First-principles data

PBE run on rock-salt NaI finished: compression modulus = 15 GPa [measured: bulk modulus 15 GPa (cubic, polycrystal, 293 K)]
PBEsol run on cubic CdF2 finished: compression modulus = 110 GPa [measured: bulk modulus 106 GPa]
PBEsol run on tetragonal ordered Cd0.5Zn0.5S [P-4m2, No. 115] finished: compression modulus = 70 GPa
PBE+D3 run on NaLi3I4 [Pm-3m] finished: compression modulus = 23 GPa
PBEsol run on BeTe [F-43m], -1% uniaxial strain along [111] finished: compression modulus = 63 GPa [measured: unstrained BeTe (zinc blende (B3), F-43m): bulk modulus 66.8 GPa (powder, 300 K)]
PBEsol run on GaP finished: compression modulus = 85 GPa [measured: bulk modulus 88 GPa (293 K)]
PET-OMAD-S (machine-learned potential) run on D022 NbGa3 finished: compression modulus = 123 GPa
PBEsol run on cubic BAs [F-43m] finished: compression modulus = 141 GPa [measured: bulk modulus 148 GPa (cubic)]
PET-MAD-S 1.6 (machine-learned potential) run on L12 NbIr3 finished: compression modulus = 270 GPa
PBE+D3(BJ) run on hexagonal ordered Ge0.5Si0.5C [P-6m2, No. 187] finished: compression modulus = 87 GPa
r2SCAN run on tetragonal ScIrSi3 [I4mm, No. 107] finished: compression modulus = 139 GPa
PET-OMAD-S (machine-learned potential) run on hexagonal diamond Sn finished: compression modulus = 41 GPa [measured: Sn (β (white tin), I41/amd): bulk modulus 54.18 GPa]
PBEsol run on PdGa [P213] finished: compression modulus = 157 GPa
PBEsol run on rhombohedral Al4C3 finished: compression modulus = 166 GPa [measured: bulk modulus 233 GPa]
PBEsol run on GaSb finished: compression modulus = 52 GPa [measured: bulk modulus 56.9 GPa (zincblende, elastic constants)]
PBEsol run on antifluorite Li2S finished: compression modulus = 43 GPa [measured: bulk modulus 52 GPa]
GFN1-xTB (tight binding) run on trigonal InGaAlP3 [P3m1, No. 156] finished: compression modulus = 71 GPa
PBEsol run on cubic HgTe [F-43m, No. 216] finished: compression modulus = 42 GPa [measured: bulk modulus 47.59 GPa]
PET-OMat-S (machine-learned potential) run on trigonal WAlN2 [P3m1, No. 156] finished: compression modulus = 235 GPa
PET-OMAD-S (machine-learned potential) run on CsRb2Cl3 [P-3m1] finished: compression modulus = 19 GPa
r2SCAN run on rhombohedral TiVMoC2 [R3m, No. 160] finished: compression modulus = 244 GPa
PBEsol run on hexagonal WHfN2 [P-6m2, No. 187] finished: compression modulus = 320 GPa
PBEsol run on cubic LiMgPdSn [F-43m, No. 216] finished: compression modulus = 83 GPa
PET-OMAD-S (machine-learned potential) run on TiMo2 [I4/mmm] finished: compression modulus = 191 GPa
PBEsol run on rock-salt KBr finished: compression modulus = 16 GPa [measured: bulk modulus 14.8 GPa (rocksalt, 293 K)]
PET-OMAD-S (machine-learned potential) run on rhombohedral ZnCu [R-3m, No. 166] finished: compression modulus = 123 GPa [measured: ZnCu (Pm-3m): bulk modulus 116.2 GPa (298 K, adiabatic)]
SevenNet-l3i5 (machine-learned potential) run on fcc Ir [Fm-3m] finished: compression modulus = 354 GPa [measured: bulk modulus 355 GPa (fcc, 300 K)]
PBE run on trigonal Ga2BP3 [P3m1, No. 156] finished: compression modulus = 93 GPa
MACE-MPA-0+D3(BJ) (machine-learned potential) run on rhombohedral ZnCSe3 [R-3c, No. 167] finished: compression modulus = 48 GPa
PBEsol run on WC-type VN finished: compression modulus = 363 GPa [measured: VN (Fm-3m): bulk modulus 268 GPa (single crystal, film, Voigt-Reuss-Hill average of measured single-crystal elastic constants)]
PET-OMat-S (machine-learned potential) run on tetragonal TiSiC2 [P-4m2, No. 115] finished: compression modulus = 173 GPa
PET-OMAD-S (machine-learned potential) run on half-Heusler LiZnAs finished: compression modulus = 58 GPa